Calculated properties

- NiW [Pm-3m]: PBEsol average volume per atom 13.1 Å3/atom
- B2 MgAg [Pm-3m]: r2SCAN average volume per atom 18.0 Å3/atom; vs experiment: volume = 18.00 Å³/atom (diffraction)
- AlBP2 [P3m1], (11-20) plane strained biaxially by +1%: PBE average volume per atom 16.4 Å3/atom
- 4H-elemental silver, P = 5 GPa: EAM (force field) average volume per atom 16.4 Å3/atom; vs experiment: Ag (P63/mmc) at ambient pressure: volume = 18.04 Å³/atom (diffraction)
- Al3P2Sb [I-4m2], (001) plane strained biaxially by +1.6%: PBEsol average volume per atom 23.4 Å3/atom
- Se2TlY [R-3m]: LDA average volume per atom 26.8 Å3/atom
- zincblende gallium(III) phosphide [F-43m]: GFN1-xTB (tight binding) average volume per atom 22.5 Å3/atom; vs experiment: volume = 20.24 Å³/atom (diffraction)
- CNVW [P3m1]: PBEsol average volume per atom 9.4 Å3/atom
- ScAl3N4 [P3m1]: PBEsol average volume per atom 11.4 Å3/atom
- 2H-SiC [P63mc], +3% biaxial strain in the (10-10) plane: Tersoff (force field) average volume per atom 10.9 Å3/atom; vs experiment: unstrained SiC (P63mc): volume = 10.34 Å³/atom (diffraction)
- zincblende aluminium phosphide [F-43m], (001) plane strained biaxially by -0.5%: PBEsol average volume per atom 20.4 Å3/atom
- Ta2TiCN2 [P-6m2]: PBEsol average volume per atom 10.5 Å3/atom
- B2GaN2P [I-4m2], (001) plane strained biaxially by +1.2%: LDA average volume per atom 9.5 Å3/atom
- Mg3ZnO4 [I4/mmm]: PET-OMAD-S+D3(BJ) (machine-learned potential) average volume per atom 9.2 Å3/atom
- RhRu [P-3m1]: PET-MAD-S 1.6 (machine-learned potential) average volume per atom 13.6 Å3/atom
- D022 niobium trialuminide [I4/mmm]: PBE average volume per atom 16.0 Å3/atom
- L12 ScAl3 [Pm-3m], +1.6% biaxial strain in the (111) plane: r2SCAN average volume per atom 17.5 Å3/atom
- nickel disilicide [Fm-3m], -1.5% uniaxial deformation along [001]: PBEsol average volume per atom 13.0 Å3/atom; vs experiment: unstrained NiSi2 (Fm-3m): volume = 13.17 Å³/atom (diffraction)
- α-quartz silicon dioxide: PET-MAD-S 1.6 (machine-learned potential) average volume per atom 12.6 Å3/atom; vs experiment: volume = 12.56 Å³/atom (diffraction)
- antiperovskite Ca3GeN: PET-OMat-S (machine-learned potential) average volume per atom 22.4 Å3/atom; vs experiment: volume = 21.53 Å³/atom (diffraction)
- alpha-calcium fluoride, +1.5% uniaxial deformation along [001]: PBEsol average volume per atom 13.4 Å3/atom; vs experiment: unstrained CaF2 (Fm-3m): volume = 13.59 Å³/atom (diffraction)
- C2MoTiW [R3m]: PBEsol average volume per atom 11.4 Å3/atom
- wurtzite CdS [P63mc]: SCAN average volume per atom 25.3 Å3/atom; vs experiment: volume = 25.12 Å³/atom (diffraction)
- B11 AgTi [P4/nmm], (001) plane strained biaxially by +1.5%: EAM (force field) average volume per atom 17.8 Å3/atom; vs experiment: unstrained AgTi (P4/mmm): volume = 17.17 Å³/atom (diffraction)
- NaO2Tl [R-3m]: r2SCAN average volume per atom 13.4 Å3/atom
- B2 rhodium aluminide, P = 6 GPa: AM05 average volume per atom 12.8 Å3/atom
- rutile germania: r2SCAN+D3(BJ) average volume per atom 9.3 Å3/atom; vs experiment: volume = 9.23 Å³/atom (diffraction)
- BaMg2P2 [P-3m1]: PET-OMat-S+D3(BJ) (machine-learned potential) average volume per atom 24.5 Å3/atom
- CNNb4Ru2 [P-3m1]: PBE average volume per atom 13.9 Å3/atom
- Cs2PtC2 [P-3m1]: WC average volume per atom 27.7 Å3/atom; vs experiment: volume = 28.71 Å³/atom (diffraction)
- galena (PbS) [Fm-3m], +2% biaxial strain in the (001) plane: PBEsol average volume per atom 26.6 Å3/atom; vs experiment: unstrained PbS (Fm-3m): volume = 26.15 Å³/atom (diffraction)
- NbRu3Al2 [P-3m1]: PBEsol average volume per atom 14.0 Å3/atom